Within r²SCAN+U fit to orders, Monte Carlo, LiNiFeF6 in P4_2nm, No. 102 (transition: Curie) is found to have a Curie temperature from energy mapping of 76 K.
CoAsTe in P2_1/c, No. 14 was studied in DFT-PBEsol, where its cell volume per atom equals 18 Å3/atom.
Within DFT-r2SCAN, VRe2B in Cmcm, No. 63 is found to have a cell volume per atom of 12 Å3/atom.
TlCdF3 in Pnma was studied in DFT-HSE06, where its calculated Eg^dir equals 3.94 eV.
Within DFT-HSE06, LaAuTe in Pnma is found to have a calculated band gap of 0.2 eV.
Within DFT-r2SCAN, arsenopyrite-type RhP2 in P2_1/c, No. 14 is found to have a net magnetic moment μ of 0.0 μ_B/atom.
Within DFT-r2SCAN, CsGa4As3Se2 in P-4m2, No. 115 is found to have a calculated band gap of 1.0 eV.
CoNiAs in F-43m, No. 216 was studied in DFT-r2SCAN, where its ΔHf equals -0.1 eV atom⁻¹.
HgF4 in Cmce, No. 64 was studied in DFT-r2SCAN, where its density equals 6.01 g cm⁻³ and its cohesive energy Ec equals 1.86 eV atom⁻¹.
Within DFT-PBE, Ni2Be3Si in P-3m1 is found to have a rigidity modulus of 71 GPa and a Young modulus of 188 GPa.
Within DFT-PBE, CrCl3 in R-3, No. 148 is found to have a density of 2.45 g cm⁻³, a formation energy ΔEcp relative to the most competing phases of -205 meV/atom and a cohesive energy Ec of 3.29 eV atom⁻¹. In experiments on CrCl3 (hexagonal), the density is 2.87 g/cm³ (298 K). In experiments on CrCl3 (phase not stated), the cohesive energy is 3.19 eV per atom (heats of formation).
LiLa2SbO6 in P2_1/c, No. 14 was studied in DFT-PBE, where its ΔHf equals -2.6 eV atom⁻¹.
KCoAsO4 in P6_3, No. 173 was studied in r²SCAN+U, where its net magnetic moment μ equals 0.0 μ_B/atom. Experimentally, KCoAsO4 (R-3) has a saturation moment per atom of 0.3143 μB (powder, in a saturating field, 2 K, SQUID magnetisation).
Within DFT-r2SCAN, TaReSi in P-62m is found to have a ΔHf of -0.5 eV atom⁻¹.
Within r²SCAN+rVV10, KTaCl6 in P312, No. 149 is found to have a density of 2.98 g cm⁻³ and a cohesive energy Ec of 3.96 eV atom⁻¹.
Within DFT-r2SCAN, Zr4Mn5Ni3 in Amm2, No. 38 is found to have a ΔHf of -0.2 eV atom⁻¹.
Within DFT-r2SCAN, K3CuC4 in Pbam, No. 55 is found to have a density of 1.99 g cm⁻³, a formation energy ΔEcp relative to the most competing phases of 245 meV/atom and a cohesive energy Ec of 4.40 eV atom⁻¹.
Mn2SeS in R3m, No. 160 was studied in DFT-r2SCAN, where its ΔHf equals -1.0 eV atom⁻¹.
SrGe2 in Cmmm, No. 65 was studied in DFT-r2SCAN, where its net magnetic moment μ equals 0.0 μ_B/atom.
LiSrSb in Pnma was studied in DFT-HSE06, where its calculated band gap equals 1.2 eV.
Within r²SCAN+U, AgMnF3 in I4/mcm is found to have a maximum local magnetic moment of 4.21 μ_B, a volume magnetization μ0M of 0.00 T and an energy change from FM to the most stable non-FM ordering of -27.8 meV per magnetic atom.
TbAsS in Pnma, No. 62 was studied in DFT-r2SCAN (remark: 4f moments left out), where its net magnetic moment μ equals 0.0 μ_B/atom.
Within r²SCAN+D4, SbSF in P2_1, No. 4 is found to have a density of 4.55 g cm⁻³.
Within DFT-r2SCAN, NbReB in P-62m, No. 189 is found to have a density of 12.80 g cm⁻³, a cohesive energy Ec of 7.29 eV atom⁻¹ and a DOS at EF of 0.64 per eV per atom.
Within DFT-HSE06, ZnAl3ZrN5 in R3m is found to have a calculated band gap of 3.2 eV.
Within r²SCAN+U, Cr2V3F12 in P2, No. 3 is found to have a density of 4.01 g cm⁻³.
Cs2LiNbS4 in P-1, No. 2 was studied in DFT-PBE, where its density equals 3.15 g cm⁻³, its formation energy ΔEcp relative to the most competing phases equals -124 meV/atom and its cohesive energy Ec equals 4.07 eV atom⁻¹.
Pd2AuBi in Fm-3m, No. 225 was studied in DFT-r2SCAN, where its ΔHf equals -0.2 eV atom⁻¹.
Within DFT-r2SCAN, MnCoB in P4/mbm, No. 127 (spin-paired calculation) is found to have a ΔHf of -0.1 eV atom⁻¹.
Within DFT-r2SCAN, LiAlVN3 in Cc, No. 9 is found to have a density of 3.19 g cm⁻³, a formation energy ΔEcp relative to the most competing phases of 45 meV/atom and a cohesive energy Ec of 5.21 eV atom⁻¹.
Na2PtH4 in I4/mmm was studied in DFT-PBE, where its net magnetic moment μ equals 0.0 μ_B/atom.
Within DFT-r2SCAN, Ir2Be2Si in I4/mmm, No. 139 is found to have a density of 12.62 g cm⁻³, a cohesive energy Ec of 5.85 eV atom⁻¹ and a DOS at EF of 0.169 per eV per atom.